Compound, Symmetry, Case, Method, Remark, Computed band-gap energy [eV], experiment
ordered CdS0.5Se0.5, Pmm2, -, hybrid DFT (HSE06), -, 1.7, -
TiRhSn, P63/mmc, -, hybrid DFT (HSE06), -, 0.0, -
selenium trioxide (SeO3), P21/c, -, HSE06+D3(BJ), -, 4.8, -
Ag2CaSiSSe3, Cm, -, DFT (LDA), -, 1.1, -
Sr4SnTe5, I4/mmm, -0.75% uniaxial strain along [001], WC, -, 0.9, -
CuIr2, P-3m1, -, LDA (VWN), -, 0.0, -
In4AuSb5, I-4, on the lattice of In4GaSb5, r2SCAN+D3(BJ), -, 0.0, -
YScIn2N4, R3m, -, MS-PBEl, -, 1.4, -
Ta2NbSb, Ama2, -, DFT (r2SCAN), -, 0.0, -
Ba4MgTe5, R-3m, -, DFT-PBEsol, -, 1.3, -
germanium disulfide (GeS2), P42/nmc, -, TASK, -, 2.2, GeS2 (phase not stated): band gap = 3.4 eV
MgY2In, Immm, -, DFT-PBEsol, -, 0.0, -
K2PdPt2Te4, Fmmm, -, DFT (LDA), doubtful: it relaxed to a cell whose proportions differ from the given one's by over 8%, 0.0, -
ZnIn2SnO6, R-3, -, hybrid DFT (HSE06), -, 2.8, -
double perovskite Cs2AgSbBr6, Fm-3m, -, GW (G₀W₀@r2SCAN), -, 2.0, "band gap = 1.64 eV (double perovskite, indirect)"
ordered Cs1.5K0.5AuP, Pm, -, PBE0, -, 2.0, -
IrPt, Pmma, at the lattice parameters of CoPt, hybrid DFT (HSE06), -, 0.0, -
chalcostibite copper antimony disulfide, -, uniaxial strain ε = +3% along [100], hybrid DFT (HSE06), -, 1.6, "unstrained CuSbS2 (Pnma): band gap = 1.4 eV (powder, diffuse reflectance)"
TlGaF6, R-3, -, hybrid DFT (HSE06), -, 5.0, -
Mg2ScCu, I4/mmm, -, DFT (LDA), -, 0.0, -
GaGeP, P3m1, [0001]–[11-20] shear strain: +1.5%, hybrid DFT (HSE06), -, 1.4, -
MoSi5Sn6, P3m1, -, hybrid DFT (HSE06), -, 0.0, -
Ta2Ti3Ir, R-3m, -, HISS, -, 0.0, -
ordered Ge1.5Sn1.5C, Cm, -, DFT-PBEsol, -, 0.0, -